{"formula": "PbGeSi14", "sg": "P-42m, #111", "case": "neutral Si interstitial (Si_i), 32-site supercell, all Δμ = 0 relative to the elemental phases", "xc": "GGA-PBEsol", "defect formation energy [eV]": 2.25}
{"formula": "Fe2Co3Ni3", "sg": "P4mm, #99", "xc": "GGA-PBEsol", "lattice constant a [Å]": 3.487, "lattice constant c [Å]": 6.959}
{"formula": "half-Heusler YNiBi", "sg": "F-43m, #216", "xc": "GGA-PBEsol", "lattice constant a [Å]": 6.391, "density [g/cm³]": 9.073, "mean distance to the nearest neighbour [Å]": 2.767, "shortest distance between two atoms [Å]": 2.767, "lab value": "a = 6.41 Å (half-Heusler (MgAgAs type), single crystal, X-ray diffraction)"}
{"formula": "Ga2Al3P3As2(0 1 0) surface", "sg": "Cm, #8", "case": "7.8 Å slab", "xc": "GGA-PBE", "remark": "doubtful: it includes the strain energy of another functional's geometry", "surface energy [J/m2]": 0.74}
{"formula": "Sr4SiIBr3", "sg": "P-43m, #215", "case": "neutral vacant Br site (VBr), 36-atom host supercell", "xc": "HSE03", "remark": "doubtful", "net spin moment of the cell [μB]": 1}
{"formula": "La2O3", "sg": "C2/m, #12", "case": "Ba at the La position (BaLa), 25% Ba doping, -4.5% biaxial strain in the (11-20) plane", "xc": "GGA-PBEsol", "lattice constant a [Å]": 6.459, "lattice constant b [Å]": 4.288, "lattice constant c [Å]": 5.764, "mean distance from the doped site to its 7 nearest neighbours [Å]": 2.642, "change in volume per atom [%]": 4.592}
{"formula": "HfTiSe4", "sg": "C2/m, #12", "xc": "LDA", "remark": "doubtful: it includes the strain energy of another functional's geometry", "energy of formation [eV/atom]": -1.20}
{"formula": "Sr2CuO3(0 1 0) surface", "sg": "Immm, #71", "case": "8.0 Å slab", "xc": "PBE+D3(BJ)", "electron affinity [eV]": 2.97}
{"formula": "rock-salt YAs", "sg": "Fm-3m", "case": "(001) surface, 14.6 Å film", "xc": "GGA-PBEsol", "work function [eV]": 4.11}
{"formula": "ScTaGe2Te2", "sg": "P4mm, #99", "case": "Ga at the Ge position (GaGe), 1/8 substitution", "xc": "GGA-PBEsol", "lattice constant a [Å]": 3.794, "lattice constant c [Å]": 8.398, "mean distance from the doped site to its 8 nearest neighbours [Å]": 2.750, "change in volume per atom [%]": -0.348}
{"formula": "CoPd3Ge2Si2", "sg": "Pm, #6", "xc": "LAK", "theoretical band gap [eV]": 0.00}
{"formula": "Mn2CuSn", "sg": "Ama2, #40", "xc": "PET-OMat-S (machine-learned potential)", "energy of formation [eV/atom]": 0.10}
{"formula": "RuTi", "case": "thin film exposing the (110) face, ~9 Å thick, outermost Ti replaced by Al", "xc": "r²SCAN", "theoretical band gap [eV]": 0.00}
{"formula": "Ga2Al2As3Sb", "sg": "R3m", "case": "(11-20) surface, 8.3 Å film", "xc": "GGA-PBE", "theoretical band gap [eV]": 0.99}
{"formula": "Hf2N2Se", "sg": "P-3m1, #164", "xc": "r²SCAN", "volume [Å³/atom]": 14.9}
{"formula": "Sn3PtS7Se", "sg": "R3m", "case": "neutral Pt-on-Sn antisite, 24-atom cell", "xc": "r2SCANh", "theoretical widest gap near the Fermi level [eV]": 1.545, "theoretical gap between filled and empty levels [eV]": 1.545}
{"formula": "PbSnNF", "sg": "Pmm2", "case": "sheet, 1 layer", "xc": "rev-vdW-DF2", "mean distance to the nearest neighbour [Å]": 2.305, "height between the outermost atoms [Å]": 2.539, "lattice constant a [Å]": 3.673, "lattice constant b [Å]": 4.148}
{"formula": "Bi2Sb2Te5Se", "case": "freestanding sheet", "xc": "HSE", "theoretical band gap [eV]": 1.14}
{"formula": "rocksalt SrTe(1 1 0) surface", "sg": "Fm-3m, #225", "case": "11.9 Å slab", "xc": "LAK", "remark": "doubtful: it includes the strain energy of another functional's geometry", "surface energy [J/m2]": 0.65}
{"formula": "Sn3S4Se2", "sg": "P-3m1, #164", "case": "Ga at the Sn position (GaSn) (next to 6 S), 1/12 substitution", "xc": "LDA", "remark": "doubtful: it includes the strain energy of another functional's geometry", "substitution energy [eV]": 0.56}
{"formula": "pyrite IrO2(0 0 1) surface", "case": "7.3 Å slab", "xc": "revPBE", "density of states within about 0.2 eV of the Fermi level [states/eV per atom]": 0.717}
{"formula": "rock-salt LaAs", "sg": "Fm-3m", "case": "(001) surface, 6.2 Å film", "xc": "PET-OMAD-S (machine-learned potential)", "surface energy [J/m2]": 0.45}
{"formula": "Ge3Si3N8", "sg": "Pm, #6", "case": "Bi at the Ge position (BiGe) (site 3 of 3), 1/6 substitution", "xc": "r²SCAN", "net spin moment of the cell [μB]": 1, "largest spin moment on one atom [μB]": 0.216}
{"formula": "B2 HfCo(1 1 0) surface", "sg": "Pm-3m, #221", "case": "11.2 Å slab", "xc": "GGA-PBE", "work function [eV]": 3.93}
{"formula": "HfZrTi2O8", "sg": "I-4, #82", "xc": "r2SCAN+rVV10", "remark": "doubtful: it includes the strain energy of another functional's geometry", "energy of mixing from HfZr3O8 and HfTi3O8 in the I-42m structure [meV/atom]": -50.42}
{"formula": "In2Ga2AlSb3As2", "sg": "Cm", "xc": "MACE-MPA-0 (machine-learned potential)", "shear modulus (Hill average) [GPa]": 22.81, "Young's modulus (Hill average) [GPa]": 59.02, "highest zone-centre vibration of the computed cell [cm⁻¹]": 316.6, "energy of mixing from In2Ga2AlSb5 and In2Ga2AlAs5 in the Cm structure [meV/atom]": 15.88, "Poisson's ratio (Hill average)": 0.294, "Vickers hardness (empirical estimate) [GPa]": 3.444}
{"formula": "wurtzite CdS", "xc": "r2SCAN+D4", "theoretical smallest direct gap [eV]": 1.662, "lab value": "band gap = 2.42 eV (wurtzite, at Γ)"}
{"formula": "Ni2Au3Al3(1 1 0) surface", "sg": "P4mm, #99", "case": "9.2 Å slab", "xc": "GGA-PBEsol", "remark": "doubtful", "density of states within about 0.2 eV of the Fermi level [states/eV per atom]": 0.440}
{"formula": "MoSTe", "sg": "Cm, #8", "case": "freestanding sheet, layer count 1", "xc": "PBE0@PBE", "theoretical smallest direct gap [eV]": 2.412}
{"formula": "Cs2SnI6 double perovskite(1 1 1) surface", "case": "20.9 Å slab", "xc": "GGA-PBE", "surface energy [J/m2]": 0.04}
{"formula": "GaAlSb2", "sg": "R3m, #160", "xc": "r²SCAN", "theoretical widest gap near the Fermi level [eV]": 0.515, "theoretical gap between filled and empty levels [eV]": 0.515}
{"formula": "ZrTa5C6", "sg": "P-3m1, #164", "case": "B at the C position (BC) (site 3 of 3), 16.7% B-doped", "xc": "GGA-PBEsol", "lattice constant a [Å]": 3.180, "lattice constant c [Å]": 15.59, "mean distance from the doped site to its 6 nearest neighbours [Å]": 2.265, "change in volume per atom [%]": 1.383}